DFT results

Within r2SCAN, a (131) slab of PrTl2 (space group Cmmm) is found to have an E_vac − EF of 3.53 eV.
A (201) slab of SrCu4Ag (space group Cmmm) was studied in r2SCAN, where its E_vac − EF equals 3.37 eV.
Within r2SCAN, a (001) slab of Zr5N2 (space group C2/c) is found to have an E_vac − EF of 2.83 eV.
Experiment gives HfSi2 (Cmcm) a work function of 4.51 eV (298 K). Within r2SCAN, a (001) slab of C49 HfSi2 (space group Cmcm) is found to have an E_vac − EF of 4.37 eV.
Within r2SCAN, the (10-1) surface of Sc6SiS5 (space group C2/m) is found to have an E_vac − EF of 2.99 eV.
A (001) slab of ThGeSe (space group I4/mmm) was studied in r2SCAN, where its E_vac − EF equals 4.43 eV.
A (101) slab of LaAu3In4 (space group P4/mmm) was studied in r2SCAN+rVV10, where its E_vac − EF equals 3.76 eV.
Within r2SCAN, a (310) slab of FePd4 (space group I4/m) is found to have an E_vac − EF of 4.74 eV.
Within r2SCAN+rVV10, a (114) slab of CePd5Ag2 (space group I4/mmm) is found to have an E_vac − EF of 4.21 eV.
A (111) slab of ThIr2Si2 (space group P4/nmm) was studied in r2SCAN, where its E_vac − EF equals 4.25 eV.
Within r2SCAN, the (103) surface of Mn4FeAl5 (space group P4/mmm) is found to have an E_vac − EF of 4.35 eV.
Within PBEsol, a (131) slab of LaAg4Ga2 (space group Cmmm) is found to have an E_vac − EF of 4.05 eV.
Within r2SCAN, a (111) slab of Gd3Ni6Al2 (space group Im-3m) is found to have an E_vac − EF of 3.66 eV.
In experiments on ZnSnN2 (Pna21), the work function is 4.04 eV (film, (001) face, UPS). Within r2SCAN, the (110) surface of orthorhombic ZnSnN2 (space group Pna21) is found to have an E_vac − EF of 5.08 eV.
Within r2SCAN, a (107) slab of Mg4Ag3 (space group I4/mmm) is found to have an E_vac − EF of 4.02 eV.
A (110) slab of CaPdGe2 (space group Cmcm) was studied in r2SCAN, where its E_vac − EF equals 3.31 eV.
Within r2SCAN, a (111) slab of VB3 (space group C2/m) is found to have an E_vac − EF of 4.86 eV.
A (103) slab of SrNi2Ge2 (space group I4/mmm) (no spin) was studied in r2SCAN, where its E_vac − EF equals 3.52 eV.
The (101) surface of In4As3S (space group I-42m) was studied in r2SCAN+rVV10, where its E_vac − EF equals 4.25 eV.
Within r2SCAN+rVV10, a (100) slab of SrPtIn4 (space group Cmcm) is found to have an E_vac − EF of 3.95 eV.
A (01-12) slab of Pt3ZnB (space group R-3m) was studied in r2SCAN, where its E_vac − EF equals 5.09 eV.
A (011) slab of Ca2MgPd2 (space group Immm) was studied in r2SCAN, where its E_vac − EF equals 2.95 eV.
Within r2SCAN, a (10-1) slab of NaGd2Te3 (space group C2/m) is found to have an E_vac − EF of 3.11 eV.
Within r2SCAN, the (010) surface of MgNi2O3(O2) (space group Cmcm) is found to have an E_vac − EF of 4.75 eV.